Simulation summary

* ordered In0.125Ga0.75Al0.125N [No. 8], +1.5% strain applied along the [100] axis: DFT-PBEsol electron band mass 0.16 m_0
* delta-TiH2 [No. 225], +1.2% strain applied along the [111] axis: DFT-r2SCAN (remark: without LO-TO splitting) ω_max(Γ) 1349 cm-1
* Pb2Ir2O7 [No. 227]: DFT-PBEsol mean atomic volume 12.3 Å3/atom
* PbScPBr2 [No. 187]: GLLB-SC (remark: doubtful) directionally averaged hole effective mass (harmonic mean) 1.329 m_0
* cubic SrTiO3 [Pm-3m], -2% biaxial strain in the (111) plane: rigid-ion Morse (force field) mean atomic volume 11.7 Å3/atom; vs expt.: unstrained SrTiO3 (Pm-3m): volume = 11.85 Å³/atom (diffraction)
* corundum V2O3 [R-3c], at 15 GPa: PBE+rVV10L+U density of states at the Fermi level 0.164 states/eV per atom, degree of spin polarisation around EF 100 %
* Al2ZnNiZr2 [No. 12], -3% (001) biaxial strain: DFT-r2SCAN N(E) within ~0.2 eV of EF 0.585 states/eV per atom
* ordered In0.5Ga0.5N [No. 160], (0001) plane strained biaxially by -3.6%, remaining dimensions unchanged: GFN1-xTB (tight binding) strain energy 26.07 meV per atom, average in-plane stress (σxx + σyy)/2 (tensile > 0) -8.492 GPa